{"compound": "skutterudite LaOs4Sb12", "method": "r2SCANh", "net spin moment [μ_B/atom]": 0.04}
{"compound": "hexavanadium tridecaoxide (V6O13)", "space_group": "C2/m", "method": "BLYP", "net spin moment [μ_B/atom]": 0.21}
{"compound": "Heusler Ru2MnGa", "space_group": "Fm-3m", "method": "rVV10", "remark": "in its own antiferromagnetic order", "net spin moment [μ_B/atom]": 0.00}
{"compound": "lawrencite (FeCl2)", "space_group": "R-3m", "method": "BEEF-vdW", "net spin moment [μ_B/atom]": 1.33, "measured": "saturation moment per atom = 1.467 μB (single crystal, in a saturating field, 4.2 K, saturation magnetisation above the metamagnetic transition)"}
{"compound": "A15 Cr3Ga", "space_group": "Pm-3n", "method": "HSEsol", "remark": "in its own antiferromagnetic order", "net spin moment [μ_B/atom]": 0.00}
{"compound": "NbSe3", "space_group": "P21/m", "method": "SCAN", "net spin moment [μ_B/atom]": 0.00}
{"compound": "LiEuPSe4", "space_group": "Ama2", "method": "vdW-DF2", "remark": "in its own antiferromagnetic order", "net spin moment [μ_B/atom]": 0.00}
{"compound": "C14 ScFe2", "space_group": "P63/mmc", "method": "RPBE", "net spin moment [μ_B/atom]": 0.99, "measured": "net moment = 0.967 μB/atom (at 4.2 K, by magnetometry)"}
{"compound": "La3Si2", "space_group": "P4/mbm", "method": "PBE0", "net spin moment [μ_B/atom]": 0.00}
{"compound": "orthorhombic perovskite samarium orthoferrite", "method": "PBE+U", "remark": "in its own antiferromagnetic order; 4f moments left out", "net spin moment [μ_B/atom]": 0.00, "measured": "saturation moment per atom = 0.0082 μB (orthoferrite, in a saturating field, weak ferromagnetic moment of canted antiferromagnet)"}
{"compound": "LiCa3OsO6", "space_group": "R-3c", "method": "rev-vdW-DF2", "remark": "in its own antiferromagnetic order", "net spin moment [μ_B/atom]": 0.00}
{"compound": "UO", "space_group": "Fm-3m", "method": "PBEsol", "net spin moment [μ_B/atom]": 0.91}